| Crystal | Symmetry | System | Functional | Theoretical band gap [eV] | experiment |
|---|---|---|---|---|---|
| Bi<sub>2</sub>Al<sub>2</sub>Ru<sub>6</sub>Ti<sub>6</sub>K | P-4m2, no. 115 | - | r2SCAN | 0.00 | - |
| V<sub>2</sub>CuO<sub>6</sub> | P-1, no. 2 | - | r2SCAN+U | 1.45 | - |
| AlCoO<sub>3</sub> | P2<sub>1</sub>/c, no. 14 | - | HSE06 | 3.81 | - |
| Ba4Ge3O10 | C2 | - | r2SCAN | 4.26 | - |
| BaLi<sub>2</sub>GeS<sub>4</sub> | I-42m, no. 121 | - | G0W0 with spin-orbit coupling | 4.07 | band gap 3.66 eV (tetragonal) |
| Cd<sub>2</sub>Tl<sub>6</sub>Br<sub>3</sub>Cl<sub>7</sub> | Pm, no. 6 | - | r2SCAN+rVV10 | 2.72 | - |
| rutile GeO<sub>2</sub> | - | - | DD-r2SCANH with spin-orbit coupling | 5.07 | band gap 4.6 eV (rutile) |
| Bi<sub>2</sub>BaTe<sub>4</sub> | Pnma, no. 62 | - | HSE06 | 1.31 | - |
| Zn<sub>2</sub>SrN<sub>2</sub> | P-3m1, no. 164 | - | an optimally tuned hybrid with spin-orbit coupling | 1.54 | band gap 1.6 eV (powder) |
| Tl<sub>31</sub>GaP<sub>16</sub>O<sub>56</sub> | P3, no. 143 | no spin | r2SCAN | 3.22 | - |
| BiKO<sub>3</sub> | P-31c, no. 163 | - | r2SCAN | 1.80 | BiKO3 (phase not stated): band gap 2.04 eV |
| Hf<sub>2</sub>N<sub>2</sub>Se | P-3m1, no. 164 | - | HSE06 | 1.44 | - |